Computed values

ordered In0.4Ga0.6As0.4Sb0.6 in Imm2, #44; PET-MAD-S 1.6 (machine-learned potential); Debye characteristic temperature from elastic data: 241.8 K
CdSiCl6 in R-3; r²SCAN; calculated Eg^dir: 3.011 eV
Be2BaAs2 in I4/mmm, #139; GGA-PBEsol (remark: without LO-TO splitting); highest Γ-point phonon frequency: 510 cm-1
RbKO in P4/nmm, #129; HSE; mean atomic volume: 24 Å³/atom
TiHf4Sc in Amm2, #38, biaxially strained by +1.2% in the (100) plane; r²SCAN; cell parameter a: 4.929 Å; length of lattice vector b: 9.638 Å; unit-cell parameter c: 5.567 Å; density: 10.13 g/cm³; mean nearest-neighbour (NN) spacing: 3.064 Å; min. Hf–1NN distance: 3.041 Å
Hf3S in R-3c, #167; GGA-PBEsol; calculated Eg: 0.0 eV
TaGaO4 in Cmmm, #65; r²SCAN (remark: without LO-TO splitting); highest Γ-point phonon frequency: 839 cm-1
Ti4Co3Cu in Pmmm; EAM (force field) (remark: without LO-TO splitting); highest Γ-point phonon frequency: 306 cm-1
CaLaAuGa in F-43m; SCAN; E_form: -0.8 eV per atom
CeIrSi3 in I4mm, on the lattice of LuIrSi3; HSE12s; calculated Eg: 0.0 eV [expt.: unstrained CeIrSi3 (I4mm): band gap = 0 eV (a metal, no gap)]
Sr2OTe in P4/nmm, #129; r²SCAN (remark: without LO-TO splitting); highest Γ-point phonon frequency: 396 cm-1
AlRh in P4/mmm, #123; HSE (remark: doubtful: it includes the strain energy of another functional's geometry); E_form: -1.4 eV per atom [expt.: AlRh (Pm-3m): formation enthalpy = -212.7 kJ/mol (powder, direct synthesis calorimetry)]
Sc3MgO in Pm-3m, #221, +3% shear, axes [110] and [001]; GGA-PBEsol; min. optical phonon freq. at Γ (imag. as negative): 196.9 cm-1
RhCdTlCl6 in P312, #149, biaxially strained by +0.5% in the (10-10) plane; optB88-vdW; strain energy per atom: 0.192 meV/atom; mean biaxial stress (tension positive): 0.132 GPa
NiPt2Fe in P4/mmm, #123, -1.5% axial strain in the [001] direction; r²SCAN; D(E) averaged from about 0.2 eV below to about 0.2 eV above EF: 0.574 states/eV per atom; average Fermi velocity: 4.357 10⁵ m/s; electron spin polarization in an energy window around EF: -55.05 %; largest local magnetic moment (spin contribution): 3.492 Bohr magnetons; strain energy per atom: 1.677 meV/atom; uniaxial normal stress (compression negative): -2.767 GPa
GaIr4Fe3 in P4/mmm, #123; GGA-PBEsol; bulk modulus B0: 240 GPa
Hf3TiO8 in C2/m; PET-OMat-S (machine-learned potential); min. optical phonon freq. at Γ (imag. as negative): 62.47 cm-1
SnSi2Ge3 in Imm2, #44; r²SCAN; cell parameter a: 4.044 Å; length of lattice vector b: 12.14 Å; unit-cell parameter c: 5.744 Å; density: 4.626 g/cm³; mean nearest-neighbour (NN) spacing: 2.433 Å
Cu3FeSi6N6 in P-31m, #162; SCAN; D(E) averaged from about 0.4 eV below to about 0.4 eV above EF: 0.695 states/eV per atom
In2Ba3O6 in I4/mmm, #139, +2% axial strain in the [110] direction; r²SCAN; strain energy per atom: 3.516 meV/atom; uniaxial normal stress (compression negative): 3.223 GPa
InHf2C MAX phase, at a pressure of 8 GPa; TPSS; mean atomic volume: 17 Å³/atom
MgNi2Nb in P4/mmm, #123; GGA-PBEsol; min. optical phonon freq. at Γ (imag. as negative): 140.5 cm-1
Al2TeS4 in C2/m, #12, at the lattice parameters of Ga2TeS4; HSE06+D3; mean nearest-neighbour (NN) spacing: 2.293 Å; average Al-site bond length (4 nearest neighbors): 2.279 Å
ordered Hf0.75Zr0.25Ta0.5Nb0.5Ge in C2, #5; r²SCAN; mean atomic volume: 18 Å³/atom
Pd2RaBa3O6 in C2, #5; GGA-PBEsol; ω_max(Γ) of the simulation cell: 602.5 cm-1
Pb2Cd2S3Te in Cm, +1.6% uniaxial strain along [010]; DFT-LDA (remark: doubtful: it relaxed to a cell whose proportions differ from the given one's by over 8%); strain energy per atom: 1.268 meV/atom; uniaxial normal stress (compression negative): 1.079 GPa
NiCoBaP2 in I-4m2, #119; DFT-LDA; mean atomic volume: 17 Å³/atom
Al5Bi2As2Sb in R3m; HSE; mean atomic volume: 28 Å³/atom
Lu4PbBaO8 in Amm2, #38; r²SCAN; mean atomic volume: 15 Å³/atom
RhLuH6 in R-3m, #166; GGA-PBEsol (remark: without LO-TO splitting); highest Γ-point phonon frequency: 2016 cm-1
SrKI3 in Cmcm, #63, at a pressure of 8 GPa; r²SCAN (remark: without LO-TO splitting); highest Γ-point phonon frequency: 188 cm-1
ordered Cd0.25Hg0.25Zn0.5Se in P-42m, #111; PET-OMat-S+D3(BJ) (machine-learned potential); bulk modulus B0: 55 GPa